Simulation summary

Calculations on B1 aluminium arsenide with r2SCAN meta-GGA yield an electronic DOS in a window of about ±0.2 eV centered on the Fermi energy of 0.353 states/eV per atom, a ⟨vF⟩ of 7.337 10⁵ m/s and an energy relative to zinc blende of 368.8 meV per atom.

Calculations on cassiterite (tin(IV) oxide) (-1% biaxial strain in the (110) plane) with r2SCAN meta-GGA yield a lowest q = 0 optical phonon frequency ν_opt (minus sign if imaginary) of 105.2 1/cm.

With GGA-PBE, we obtain for ordered Cs0.5Na0.5Cd4Sb3 (Pmmm, #47) (on the lattice of CsNaCd8Bi6) a mean NN distance of 3.091 Å and a mean distance between the Sb site and its first-shell neighbors of 3.008 Å.

With GGA-PBEsol, we obtain for Ti2Si3C5 (P3m1, #156) (at 20 GPa) a length of lattice vector a of 3.079 Å, a c lattice constant of 12.64 Å, a crystallographic density Dx of 3.840 g/cm3, a mean NN distance of 1.867 Å, a smallest first-neighbour distance of silicon of 1.813 Å and a longest Si–neighbour distance in the first coordination sphere of 1.871 Å.

Calculations on GaVC2 (P3m1, #156) (+2.4% biaxial strain in the (0001) plane) with GGA-PBEsol yield a length of lattice vector a of 3.475 Å, a c lattice constant of 9.162 Å, a crystallographic density Dx of 5.015 g/cm3, a mean NN distance of 1.972 Å, a smallest first-neighbour distance of gallium of 2.020 Å and a longest Ga–neighbour distance in the first coordination sphere of 2.144 Å.

Calculations on magnesium monoxide with r²SCAN+rVV10 yield a CBM effective mass of 0.37 m_e.

Calculations on HfTaN2 (P-6m2) with GGA-PBE yield a crystallographic density Dx of 14.40 g/cm3, a mean NN distance of 2.228 Å, a length of lattice vector a of 3.043 Å, a c lattice constant of 5.574 Å and a mean distance between the tantalum site and the 6 closest atoms of 2.214 Å.

Calculations on ordered Ti0.5Hf0.5 (P4/mmm, #123) with PET-OMAD-S (machine-learned potential) yield a formation energy per atom of 0.08 eV per atom.

Calculations on ordered Mg0.5Zn0.5O (Cmmm, #65) (-0.8% biaxial strain in the (001) plane) with PBE+D3 (remark: without LO-TO splitting) yield a highest-frequency Γ mode without LO–TO splitting of 598 1/cm.

With GGA-PBE, we obtain for cryolite-type Na3ScCl6 (-1.6% biaxial strain in the (001) plane) an average volume per atom of 24.2 Å^3/atom.

Calculations on Hf4TiC2N3 (R3m, #160) (+0.75% uniaxial strain along [0001]) with rSCAN yield an electronic DOS in a window of about ±0.2 eV centered on the Fermi energy of 0.248 states/eV per atom.

Calculations on ordered In0.5Ga0.5P (P3m1, #156) (at 6 GPa) with PBE0@PBE yield a calculated electronic band gap of 2.21 eV. Experiment gives In0.5Ga0.5P (alloy, F-43m) at ambient pressure a band gap of 1.9 eV (295 K).

With TPSS, we obtain for ScPb3B3 (R3m, #160) (remark: doubtful: it includes the strain energy of another functional's geometry) a formation energy per atom of 0.71 eV per atom.

Calculations on BAlAsSb (Pmm2, #25) with GGA-PBEsol yield a formation energy per atom of 0.19 eV per atom.

Calculations on Cu3TeS3Cl (R3m) (+3% shear strain between [1-100] and [11-20]) with GGA-PBEsol yield a CBM effective mass of 0.56 m_e.

With rVV10, we obtain for Pb3ZnO4 (P4/mmm, #123) a crystallographic density Dx of 8.882 g/cm3, a mean NN distance of 2.221 Å, a length of lattice vector a of 3.591 Å, a c lattice constant of 10.89 Å and a mean distance between the zinc site and the 2 closest atoms of 1.930 Å.